compound & symmetry & case & functional & remark & result & experiment \\
\hline
KHf₂₀Ta₆C₂₄Se₄ (001) surface & P2/m & - & learned potential, on a structure that it relaxed and DFT didn't & - & adsorption energy of O by a learned potential, on a structure that it relaxed and DFT didn't 2.41 eV & - \\
ordered InAs₀.₁₂₅P₀.₈₇₅ & Pm & - & r2SCAN+rVV10 & - & net magnetic moment 0.00 μB/atom & - \\
BiGaO₃ & P4mm & - & r2SCAN+D4 & - & formation energy -1.72 eV/atom & - \\
Ag₂ZnGeSe₂S₂ & C2 & - & DFT (r2SCAN) & - & net magnetic moment 0.00 μB/atom & - \\
BaLaCuTiO₆ & P4/mmm & - & r2SCANh & - & largest atomic moment 0.87 μB; magnetisation 0.00 T & - \\
Pt4Zn11Al & I4/mmm & - & DFT (PBEsol) & - & volume 13.8 Å³/atom & - \\
Ti₃N₄H & Cm & - & DFT (r2SCAN) & - & density 4.46 g/cm³; cohesive energy 5.92 eV/atom; states at Fermi level 0.185 per eV per atom & - \\
Al₅Si₁₈C₂₀PN₄ (11̄0) surface & P1 & - & DFT (r2SCAN) & may be polar & surface energy 3.16 J/m2 & - \\
InV₂Cl₆ & P2/m & - & r2SCAN+rVV10 & - & net magnetic moment 0.00 μB/atom & - \\
BaSrSiO4 & P212121 & - & DFT (PBEsol) & - & density 5.18 g/cm³ & - \\
Bi2S & P2/m & - & r2SCAN+rVV10 & - & formation energy -0.20 eV/atom & - \\
Nd₂MgNi₂ & P4/mbm & - & DFT (r2SCAN) & - & formation energy -0.25 eV/atom & - \\
Mo2N & I41/amd & (001) surface & DFT (r2SCAN) & - & surface energy 1.96 J/m2 & - \\
Sc3RuBr4 & Pnma & (101) surface & DFT (r2SCAN) & - & surface energy 0.07 J/m2 & - \\
Rb17Sc3In16Hf2O40 & Pm & - & hybrid DFT (HSE06) & - & calculated band gap with spin-orbit coupling 2.62 eV & - \\
Be₄B₆O₁₃ & P3 & - & hybrid DFT (HSE06) & - & calculated least direct gap 7.94 eV; density 2.76 g/cm³; energy above competing phases 107 meV/atom & - \\
La₆MoSb₂ & P6̄2m & - & DFT (r2SCAN) & - & shear modulus 21 GPa; Young's modulus 54 GPa & - \\
Li₄La₃Ag₄As₆ & Cm & - & DFT (r2SCAN) & - & density 6.20 g/cm³; energy above competing phases 7 meV/atom; cohesive energy 3.67 eV/atom; states at Fermi level 0.25 per eV per atom & - \\
Fe3NiP3 & Pnma & - & DFT (r2SCAN) & - & net magnetic moment 0.00 μB/atom & - \\
CeNiGe₃ & I4mm & - & DFT-LDA & - & density 8.02 g/cm³; states at Fermi level 1.62 per eV per atom & - \\
Ni₁₁O₁₀ & P3̄m1 & - & DFT (r2SCAN) & - & net magnetic moment 0.00 μB/atom & - \\
Ir₄B₅ & P6₃/mmc & - & DFT (r2SCAN) & - & shear modulus 55 GPa; Young's modulus 155 GPa & - \\
α-Zr & P63/mmc & - & DFT (r2SCAN) & - & calculated band gap 0.00 eV & band gap 0 eV (a metal, no gap) \\
MgW₆O₁₂ & R3̄ & - & DFT (r2SCAN) & - & density 9.66 g/cm³; energy above competing phases 45 meV/atom; cohesive energy 6.51 eV/atom & - \\
Ca₂ErTaO₆ & Pc & - & hybrid DFT (HSE06) & - & static dielectric constant 22.4 & Ca(Er0.5Ta0.5)O3 (alloy, perovskite, P21/c): static permittivity 26 (ceramic, microwave frequency) \\
CaCu₉In₂ (001) surface & P4/mbm & - & DFT (r2SCAN) & - & surface energy 1.25 J/m2 & - \\
ThP2O7 & Pca21 & (001) surface & DFT (r2SCAN) & - & surface energy 0.77 J/m2 & - \\
Sr₂HfSiO₆ & Fm3̄m & - & DFT (r2SCAN) & without LO-TO splitting & highest zone-center phonon frequency 862 cm-1 & - \\
Ti₈AlB₁₈ & P6/mmm & - & DFT (r2SCAN) & - & density 4.38 g/cm³; energy above competing phases 7 meV/atom; cohesive energy 6.64 eV/atom; states at Fermi level 0.11 per eV per atom & - \\
Ti₁₁Ta₉Ge₆C₁₆As₂ & R3̄m & - & DFT (r2SCAN) & - & volume 12.6 Å³/atom & - \\
Hf₇Ti₂Ge₂N₈ (0001) surface & P6̄m2 & - & DFT (r2SCAN) & - & surface energy 1.20 J/m2 & - \\
Rb₂PdH₄ & P4₂/mnm & - & DFT (r2SCAN) & - & density 3.17 g/cm³; energy above competing phases -33 meV/atom; cohesive energy 2.48 eV/atom & - \\